DFT results

DFT-PBE gives TiSiC2 (space group P63mc) (-0.8% biaxial strain in the (11-20) plane) (remark: without LO-TO splitting) a highest-frequency Γ mode without LO–TO splitting of 796 cm-1.
PET-MAD-S 1.6 (machine-learned potential) gives Be1 Pb2 Sn2 Te5 (space group #99) (remark: without LO-TO splitting) a highest-frequency Γ mode without LO–TO splitting of 381 cm-1.
MACE-MPA-0 (machine-learned potential) gives Pb2TiSnO6 (space group Pmm2) (remark: without LO-TO splitting) a highest-frequency Γ mode without LO–TO splitting of 681 cm-1.
SevenNet-l3i5 (machine-learned potential) predicts that Cr2CoPb (space group Fm-3m) (remark: without LO-TO splitting) has a highest-frequency Γ mode without LO–TO splitting of 214 cm-1.
RPBE gives cubic PbZrO3 (space group Pm-3m) (remark: without LO-TO splitting) a highest-frequency Γ mode without LO–TO splitting of 507 cm-1.
Measurements on NbS2 (3-layer polytype, R3m) find a highest zone-centre phonon of 450 cm⁻¹ (Raman spectroscopy). r²SCAN+rVV10 gives niobium disulfide (space group #164) (remark: without LO-TO splitting) a highest-frequency Γ mode without LO–TO splitting of 400 cm-1.
DFT-r2SCAN predicts that As1 B2 Sb1 (space group #115) (ε_biax = +1% in the (001) plane) (remark: without LO-TO splitting) has a highest-frequency Γ mode without LO–TO splitting of 668 cm-1.
DFT-PBE predicts that KNO3 (space group R3m) (+3% uniaxial strain along [1-100], other dimensions held) (remark: without LO-TO splitting) has a highest-frequency Γ mode without LO–TO splitting of 1340 cm-1.
PET-OMat-S (machine-learned potential) predicts that Ba1 Fe2 O6 Zr1 (space group #123) (remark: without LO-TO splitting) has a highest-frequency Γ mode without LO–TO splitting of 773 cm-1.
PET-OMAD-S (machine-learned potential) predicts that Li2 Mo1 O6 Sn1 (space group #148) (ε_biax = -1.5% in the (0001) plane) (remark: without LO-TO splitting) has a highest-frequency Γ mode without LO–TO splitting of 830 cm-1.
PET-MAD-S 1.6+D3(BJ) (machine-learned potential) gives Mg2Zn3S4Se (space group R3m) (remark: without LO-TO splitting) a highest-frequency Γ mode without LO–TO splitting of 413 cm-1.
Experiment gives In0.5Ga0.5P (alloy, F-43m) a highest zone-centre phonon of 372 cm⁻¹ (infrared transmission). GFN1-xTB (tight binding) gives ordered In0.5Ga0.5P (space group #156) (remark: without LO-TO splitting) a highest-frequency Γ mode without LO–TO splitting of 370 cm-1.